compound & symmetry & system & theory & result & experiment \\
\hline
TiSiO4 & P2 & - & DFT (PBE) & cell parameter a 5.923 Å; unit-cell edge length b 5.411 Å; lattice parameter c 9.381 Å; ρ$_{calc}$ 2.319 g/cm^3; mean nearest-neighbour distance 1.683 Å; lattice angle β of the conventional cell 90.11 deg & - \\
SnPt2Sb2Te6 & R3m & - & rev-vdW-DF2 & cell parameter a 4.163 Å; lattice parameter c 60.77 Å; ρ$_{calc}$ 8.289 g/cm^3; mean nearest-neighbour distance 2.919 Å; smallest first-neighbour distance of tellurium 2.700 Å; d$_{max}$ from Te to its first coordination shell 3.325 Å & - \\
tetragonal perovskite KNbO$_{3}$ & - & - & DFT-LDA & cell parameter a 3.947 Å; lattice parameter c 3.993 Å; ρ$_{calc}$ 4.805 g/cm^3; mean nearest-neighbour distance 2.095 Å; smallest first-neighbour distance of niobium 1.883 Å; d$_{max}$ from Nb to its first coordination shell 2.110 Å & a = 3.997 Å (tetragonal perovskite); KNbO3 (Amm2): density = 4.64 g/cm³ (298 K) \\
AlB2N3 & Amm2 & at 1 GPa & PBE+D3(BJ) & cell parameter a 6.501 Å; unit-cell edge length b 2.694 Å; lattice parameter c 14.43 Å; ρ$_{calc}$ 2.382 g/cm^3; mean nearest-neighbour distance 1.544 Å; smallest first-neighbour distance of nitrogen 1.359 Å & - \\
MnAuNiIn & F$\bar{4}$3m, No. 216 & - & DFT (PBEsol) & cell parameter a 6.264 Å; ρ$_{calc}$ 11.50 g/cm^3; mean nearest-neighbour distance 2.712 Å & - \\
VNbO$_{4}$ & Cmmm, No. 65 & ε$_{biax}$ = +3.6% in the (001) plane & DFT (PBEsol) & cell parameter a 6.805 Å; unit-cell edge length b 6.900 Å; lattice parameter c 2.868 Å; ρ$_{calc}$ 5.125 g/cm^3; mean nearest-neighbour distance 1.991 Å; smallest first-neighbour distance of niobium 2.016 Å & - \\
InGa3Te4 & P3m1 & +1% uniaxial strain along [1-100] & PBE+D3(BJ) & cell parameter a 4.167 Å; lattice parameter c 16.75 Å; ρ$_{calc}$ 5.536 g/cm^3; mean nearest-neighbour distance 2.630 Å; smallest first-neighbour distance of indium 2.615 Å; d$_{max}$ from In to its first coordination shell 2.824 Å & - \\
HfTiZr$_{2}$O$_{8}$ & I$\bar{4}$2m, No. 121 & uniaxial strain ε = +0.75% along [001] & r2SCAN meta-GGA & cell parameter a 5.025 Å; lattice parameter c 10.48 Å; ρ$_{calc}$ 6.734 g/cm^3; mean nearest-neighbour distance 1.981 Å; smallest first-neighbour distance of titanium 1.856 Å; d$_{max}$ from Ti to its first coordination shell 1.856 Å & - \\
InAl$_{3}$P$_{2}$As$_{2}$ & R3m, No. 160 & ε$_{biax}$ = -0.75% in the (0001) plane & DFT (PBEsol) & cell parameter a 3.985 Å; lattice parameter c 78.95 Å; ρ$_{calc}$ 3.740 g/cm^3; mean nearest-neighbour distance 2.411 Å; smallest first-neighbour distance of arsenic 2.445 Å; d$_{max}$ from As to its first coordination shell 2.622 Å & - \\
W$_{2}$IrAg & Pmm2, No. 25 & at a pressure of 6 GPa & DFT (PBE) & cell parameter a 2.764 Å; unit-cell edge length b 4.504 Å; lattice parameter c 4.927 Å; ρ$_{calc}$ 18.07 g/cm^3; mean nearest-neighbour distance 2.762 Å; smallest first-neighbour distance of iridium 2.764 Å & - \\
AlB$_{3}$N$_{4}$ & Imm2, No. 44 & at a pressure of 0.5 GPa & PBE+D3(BJ) & cell parameter a 2.638 Å; unit-cell edge length b 12.53 Å; lattice parameter c 4.709 Å; ρ$_{calc}$ 2.463 g/cm^3; mean nearest-neighbour distance 1.499 Å; smallest first-neighbour distance of aluminum 1.663 Å & - \\
TlBiS$_{2}$ & R$\bar{3}$m, No. 166 & - & DFT (PBE) & cell parameter a 4.156 Å; lattice parameter c 22.33 Å; ρ$_{calc}$ 7.120 g/cm^3; mean nearest-neighbour distance 2.956 Å; smallest first-neighbour distance of thallium 3.225 Å; d$_{max}$ from Tl to its first coordination shell 3.225 Å & a = 4.104, c = 21.93 Å (X-ray diffraction) \\
H$_{2}$CdGeO$_{4}$ & Pm, No. 6 & ε$_{biax}$ = +0.5% in the (001) plane & DFT (PBEsol) & cell parameter a 4.600 Å; unit-cell edge length b 3.048 Å; lattice parameter c 5.129 Å; ρ$_{calc}$ 5.804 g/cm^3; mean nearest-neighbour distance 1.401 Å; d$_{max}$ from Cd to its first coordination shell 2.816 Å & - \\
Y$_{2}$Ni$_{3}$Si$_{5}$ & Ibam, No. 72 & - & DFT (PBE) & cell parameter a 9.587 Å; unit-cell edge length b 11.14 Å; lattice parameter c 5.643 Å & a = 9.565, b = 11.128, c = 5.645 Å (X-ray diffraction, on the paper's own axes) \\
HgBr$_{2}$ & P4$_{2}$/nmc, No. 137 & ε$_{biax}$ = -3% in the (001) plane & r2SCAN+D3(BJ) & cell parameter a 4.064 Å; lattice parameter c 11.85 Å; ρ$_{calc}$ 6.113 g/cm^3; mean nearest-neighbour distance 2.647 Å; smallest first-neighbour distance of mercury 2.647 Å; d$_{max}$ from Hg to its first coordination shell 2.647 Å & unstrained HgBr2 (rhombic, Cmc21): density = 6.05 g/cm³ \\
ilmenite TiFeO$_{3}$ & R$\bar{3}$, No. 148 & - & DFT (PBEsol) & cell parameter a 5.024 Å; lattice parameter c 13.88 Å; ρ$_{calc}$ 4.981 g/cm^3; mean nearest-neighbour distance 1.921 Å; smallest first-neighbour distance of iron 2.026 Å; d$_{max}$ from Fe to its first coordination shell 2.126 Å & a = 5.093, c = 14.055 Å (ilmenite, 298 K, X-ray diffraction), density = 4.8 g/cm³ (ilmenite, specific gravity) \\
SmSbTe & P4/nmm, No. 129 & ε$_{biax}$ = +1% in the (110) plane & DFT (PBE) & cell parameter a 4.404 Å; lattice parameter c 9.531 Å; ρ$_{calc}$ 7.181 g/cm^3; mean nearest-neighbour distance 3.153 Å; smallest first-neighbour distance of samarium 3.182 Å; d$_{max}$ from Sm to its first coordination shell 3.500 Å & - \\
In$_{2}$GaAl$_{4}$P$_{7}$ & Imm2, No. 44 & - & DFT (PBE) & cell parameter a 3.977 Å; unit-cell edge length b 27.86 Å; lattice parameter c 5.635 Å; ρ$_{calc}$ 3.320 g/cm^3; mean nearest-neighbour distance 2.407 Å; smallest first-neighbour distance of indium 2.536 Å & - \\
Ge$_{2}$HfN$_{4}$ & Pm, No. 6 & ε$_{biax}$ = +3% in the (010) plane & DFT (PBEsol) & cell parameter a 8.349 Å; unit-cell edge length b 3.152 Å; lattice parameter c 8.555 Å; ρ$_{calc}$ 6.237 g/cm^3; mean nearest-neighbour distance 1.902 Å; smallest first-neighbour distance of nitrogen 1.869 Å & - \\
Ti$_{5}$AlI$_{2}$ & I4/mmm, No. 139 & uniaxial strain ε = -1% along [001] & PBE+D3(BJ) & cell parameter a 3.918 Å; lattice parameter c 21.79 Å; ρ$_{calc}$ 5.163 g/cm^3; mean nearest-neighbour distance 2.795 Å; smallest first-neighbour distance of iodine 2.867 Å; d$_{max}$ from I to its first coordination shell 2.867 Å & - \\
InGaSe$_{2}$ & P$\bar{3}$m1, No. 164 & ε$_{biax}$ = +1.2% in the (0001) plane & PBE+D3(BJ) & cell parameter a 3.940 Å; lattice parameter c 16.29 Å; ρ$_{calc}$ 5.192 g/cm^3; mean nearest-neighbour distance 2.582 Å; smallest first-neighbour distance of gallium 2.532 Å; d$_{max}$ from Ga to its first coordination shell 2.626 Å & - \\
MnP-type NiGe & - & - & DFT (PBE) & cell parameter a 5.398 Å; unit-cell edge length b 3.482 Å; lattice parameter c 5.845 Å; ρ$_{calc}$ 7.938 g/cm^3; mean nearest-neighbour distance 2.355 Å; smallest first-neighbour distance of nickel 2.355 Å & a = 5.4, b = 3.45, c = 5.85 Å (powder, X-ray diffraction, on the paper's own axes) \\
triclinic NiV$_{2}$O$_{6}$ & - & uniaxial strain ε = +1% along [001] & DFT (PBEsol) & cell parameter a 4.730 Å; unit-cell edge length b 7.041 Å; lattice parameter c 8.774 Å; ρ$_{calc}$ 4.493 g/cm^3; mean nearest-neighbour distance 1.727 Å; smallest first-neighbour distance of vanadium 1.626 Å & NiV2O6 (P-1): a = 4.791, b = 7.13, c = 8.825 Å (powder X-ray diffraction, on the paper's own axes) \\
GeSi$_{2}$O$_{6}$ & C2, No. 5 & - & DFT (PBE) & cell parameter a 8.807 Å; unit-cell edge length b 5.005 Å; lattice parameter c 5.576 Å; ρ$_{calc}$ 3.038 g/cm^3; mean nearest-neighbour distance 1.645 Å; lattice angle β of the conventional cell 90.69 deg & - \\